When CsKAsH (space group P3m1) is calculated with HSE06, the volume per atom is 34.7 A^3/atom.
As measured, unstrained PbTiO3 (P4mm) has a volume of 12.68 Å³/atom (298 K, diffraction). We ran HSE06 on tetragonal PbTiO3 (space group P4mm) (+3% biaxial strain in the (110) plane) and found that its volume per atom is 14.2 A^3/atom.
When PbGeAs2 (space group I-42d) is calculated with PBEsol, the volume per atom is 25.3 A^3/atom.
When Sc3CoAl3Ga2 (space group P-62m, no. 189) is calculated with GAM, the volume per atom is 16.9 A^3/atom.
We ran PET-OMat-S (machine-learned potential) on SrAl2S4 (space group I422) (-0.8% biaxial strain in the (110) plane) and found that its volume per atom is 23.8 A^3/atom.
When Au2ZnSnSe3S (space group Cm, no. 8) is calculated with r²SCAN0, the volume per atom is 24.9 A^3/atom.
We ran PET-OMat-S (machine-learned potential) on TiCdGa2 (space group P4/mmm) and found that its volume per atom is 17.3 A^3/atom.
When Ca2Cu4Se3S (space group Cm, no. 8) is calculated with PBEsol, the volume per atom is 18.3 A^3/atom.
We ran r²SCAN-L on Cs2KTlF4 (space group Cm, no. 8) and found that its volume per atom is 24.3 A^3/atom.
When LaCu4In (space group F-43m) is calculated with SevenNet-0 (machine-learned potential), the volume per atom is 16.9 A^3/atom.
When RuAl5 (space group P2/m, no. 10) is calculated with r2SCAN, the volume per atom is 14.9 A^3/atom.
When ZrAgIn (space group F-43m, no. 216) is calculated with HISS, the volume per atom is 22.4 A^3/atom.
We ran LDA on ScPdCoIn (space group F-43m) (remark: doubtful) and found that its volume per atom is 15.3 A^3/atom.
We ran LDA on TaW2Mo (space group Immm) (at 8 GPa) and found that its volume per atom is 15.3 A^3/atom.
We ran sX-LDA on ScAlN2 (space group P4/mmm, no. 123) (at p = 4.5 GPa) and found that its volume per atom is 9.5 A^3/atom.
When Cd3Pt4Zn (space group I4/mmm, no. 139) is calculated with r2SCAN, the volume per atom is 16.3 A^3/atom.
When Sr2Ga2Al2TeS7 (space group Cm, no. 8) (uniaxial strain ε = -1.2% along [100]) is calculated with r2SCAN, the volume per atom is 24.8 A^3/atom.
When Cu3AuSn4Sb4 (space group P-43m) is calculated with HSE06, the volume per atom is 24.0 A^3/atom.
When NaAuC2 (space group C2/m, no. 12) is calculated with optB86b-vdW, the volume per atom is 17.9 A^3/atom.
We ran PBEsol on ScAgAl (space group P-6m2) and found that its volume per atom is 18.3 A^3/atom.
We ran PBEsol on Ti2HfNbC4 (space group P4mm, no. 99) and found that its volume per atom is 10.8 A^3/atom.
When Hg4BeS4Te (space group Imm2, no. 44) is calculated with PET-MAD-S 1.6 (machine-learned potential), the volume per atom is 24.9 A^3/atom.
We ran PBEsol on Ti2Ta3 (space group C2/m, no. 12) and found that its volume per atom is 17.2 A^3/atom.
We ran SG4 on V8Ni3Pd (space group C2/m) and found that its volume per atom is 12.4 A^3/atom.
We ran LDA on Rh2PdGa (space group I4/mmm, no. 139) and found that its volume per atom is 13.6 A^3/atom.
When HgInPSe (space group R3m, no. 160) is calculated with PET-OMat-S (machine-learned potential), the volume per atom is 28.4 A^3/atom.
We ran r2SCAN on MgCd2ZnS4 (space group P3m1, no. 156) and found that its volume per atom is 23.2 A^3/atom.
We ran LDA on La4As (space group Pm-3m) and found that its volume per atom is 37.0 A^3/atom.
We ran optPBE-vdW on SrAgO2 (space group P4/mmm, no. 123) and found that its volume per atom is 15.4 A^3/atom.
We ran PET-OMat-S (machine-learned potential) on Sr2AuSb (space group Amm2, no. 38) and found that its volume per atom is 32.6 A^3/atom.
We ran SevenNet-0+D3(BJ) (machine-learned potential) on SrPbSn2O6 (space group Imm2) and found that its volume per atom is 13.7 A^3/atom.
We ran r²SCAN+D3(BJ) on Cd2OS (space group I-42d, no. 122) and found that its volume per atom is 20.0 A^3/atom.